Calculated properties

Ga2InO6Sc in R3, rhombohedral | DFT-PBE | cell length a 5.277 angstrom | lattice parameter c 14.11 angstrom
gamma-CuTi | DFT-PBEsol | cell length a 3.083 angstrom | lattice parameter c 5.840 angstrom | mass density 6.668 g/cm3 | mean nearest-neighbor separation 2.569 angstrom | minimum nearest-neighbour distance 2.531 angstrom [experimental value: a = 3.12, c = 5.92 Å (B11); CuTi (amorphous): density 6.25 g/cm³]
MgTa2O6 (magnesium ditantalate) in P4_2/mnm, tetragonal, Ti_Ta, 1 in 8 | DFT-PBE | cell length a 4.764 angstrom | lattice parameter c 9.237 angstrom | avg. dopant–NN distance (6 neighbors) 1.986 angstrom | relative change in mean atomic volume -0.573 %
Co4Pd3 in C2/m, monoclinic | DFT-PBEsol | cell length a 11.01 angstrom | cell length b 2.627 angstrom | lattice parameter c 6.366 angstrom | β (conventional cell) 109.2 degrees
InGa4Sb5 in Cm, Hg substituting for Ga (site 3 of 4), 1 in 12 | DFT-PBEsol | cell length a 7.624 angstrom | cell length b 4.407 angstrom | lattice parameter c 18.08 angstrom | avg. dopant–NN distance (4 neighbors) 2.755 angstrom | relative change in mean atomic volume 0.664 %
LiNa2CuSe2 in P-6m2, Br substituting for Se (next to 3 Cu), 1 in 18 | DFT-PBEsol | cell length a 4.184 angstrom | lattice parameter c 7.927 angstrom | avg. dopant–NN distance (3 neighbors) 2.673 angstrom | relative change in mean atomic volume 2.000 %
Ge2Si3 in C2/m, Sb substituting for Ge (next to 4 Ge), 1 in 12 | DFT-PBE | cell length a 6.888 angstrom | cell length b 3.967 angstrom | lattice parameter c 16.34 angstrom | avg. dopant–NN distance (4 neighbors) 2.641 angstrom | relative change in mean atomic volume 1.705 %
NaOH (caustic soda) in Pbcm, orthorhombic | DFT-PBEsol | cell length a 3.082 angstrom | cell length b 5.983 angstrom | lattice parameter c 6.190 angstrom
Au2MgPbSn2 in R3m, rhombohedral, Bi_Pb, 1 in 4 | DFT-PBEsol | cell length a 4.605 angstrom | lattice parameter c 23.77 angstrom | avg. dopant–NN distance (10 neighbors) 3.229 angstrom | relative change in mean atomic volume -0.109 %
Nb2V2CN3 in Imm2 | DFT-r2SCAN | cell length a 2.887 angstrom | cell length b 11.03 angstrom | lattice parameter c 4.968 angstrom
FeInO3 in P6_3/mmc, hexagonal | DFT (LDA) | cell length a 3.260 angstrom | lattice parameter c 11.77 angstrom [experimental value: a = 3.326, c = 12.191 Å (298 K, synchrotron X-ray powder diffraction)]
CuPt-ordered In2AsSb in R3m, Te substituting for Sb, 1 in 7 | DFT-PBEsol | cell length a 4.482 angstrom | lattice parameter c 21.89 angstrom | avg. dopant–NN distance (4 neighbors) 2.901 angstrom | relative change in mean atomic volume 1.039 %
MoNTi in C2/c, monoclinic, O_N, 1 in 10 | DFT-PBEsol | cell length a 5.950 angstrom | cell length b 7.952 angstrom | lattice parameter c 4.153 angstrom | avg. dopant–NN distance (6 neighbors) 2.127 angstrom | relative change in mean atomic volume -0.502 %
tetragonal dicopper sulfide | DFT-r2SCAN | cell length a 4.059 angstrom | lattice parameter c 10.60 angstrom | mass density 6.051 g/cm3 | mean nearest-neighbor separation 2.272 angstrom | minimum nearest-neighbour distance 2.272 angstrom [experimental value: a = 3.996, c = 11.287 Å (diffraction), density 5.93 g/cm³ (tetragonal, quenched high-pressure form, specific gravity)]
GeMoSi3W in P4mm, tetragonal, Sb_Ge, 1 in 4 | DFT-PBEsol | cell length a 3.245 angstrom | lattice parameter c 7.996 angstrom | avg. dopant–NN distance (10 neighbors) 2.738 angstrom | relative change in mean atomic volume 2.268 %
CHf2N in R-3m, rhombohedral, Ti_Hf, 7.14% Ti | DFT-PBEsol | cell length a 3.209 angstrom | lattice parameter c 15.74 angstrom | avg. dopant–NN distance (6 neighbors) 2.243 angstrom | relative change in mean atomic volume -1.127 %
Sb2Se3 (diantimony triselenide) in Pnma, orthorhombic | PBE+D3(BJ) | cell length a 11.66 angstrom | cell length b 3.986 angstrom | lattice parameter c 11.32 angstrom [experimental value: a = 11.781, b = 3.977, c = 11.631 Å (powder X-ray diffraction, on the paper's own axes)]
Mo3N4Ta in P-6m2, hexagonal, Ti_Ta, 1 in 4 | DFT-PBEsol | cell length a 2.849 angstrom | lattice parameter c 11.33 angstrom | avg. dopant–NN distance (6 neighbors) 2.156 angstrom | relative change in mean atomic volume -0.821 %
Mo3Se3Te5W in P3m1, trigonal | rev-vdW-DF2 | cell length a 3.446 angstrom | lattice parameter c 27.38 angstrom
Pb2STe in P4/mmm, tetragonal | DFT-PBEsol | cell length a 4.389 angstrom | lattice parameter c 6.212 angstrom
N2Sr2Zn in I4/mmm, tetragonal | DFT-PBEsol | cell length a 3.827 angstrom | lattice parameter c 12.71 angstrom | mass density 4.793 g/cm3 | mean nearest-neighbor separation 2.101 angstrom | mean interatomic distance between strontium and its 5 nearest neighbouring atoms 2.674 angstrom [experimental value: a = 3.857, c = 12.935 Å (diffraction)]
Cd3CoS4 in Amm2 | DFT-PBE | cell length a 4.064 angstrom | cell length b 8.167 angstrom | lattice parameter c 11.56 angstrom
NbP2O7 (niobium(IV) diphosphate) in Pa-3, cubic, vanadium at the Nb position, 1 in 4 | DFT-PBEsol | cell length a 8.300 angstrom | avg. dopant–NN distance (6 neighbors) 2.000 angstrom | relative change in mean atomic volume -1.911 %
Sr2ZrTiO6 in I4/m | DFT-r2SCAN | cell length a 5.642 angstrom | lattice parameter c 8.104 angstrom